DFT results

DFT-PBEsol gives rhombohedral barium titanium oxide (R3m, rhombohedral) (+2% [0001] uniaxial strain, lateral dimensions fixed) a theoretical minimum direct band gap of 3.239 eV. When unstrained BaTiO3 (tetragonal, P4mm) is measured, the smallest direct gap is 3.13 eV (single crystal, 298 K, from k^2 extrapolation, optical absorption edge). DFT-PBEsol gives Ga₂AlN₃ (P6₃mc, hexagonal) a theoretical minimum direct band gap of 2.483 eV. When Ga2AlN3 (alloy, P63mc) is measured, the band gap is 4.09 eV (film, photoluminescence peak). HSE06@PBE gives K₂Sb₂Al₂O₇ (P3̄m1, trigonal) (shear strain of +1.2% between the [11̄00] and [0001] directions) a theoretical minimum direct band gap of 4.738 eV. GW (G0W0 from PBE) predicts that zinc silicon nitride (P3m1, trigonal) has a theoretical minimum direct band gap of 1.740 eV.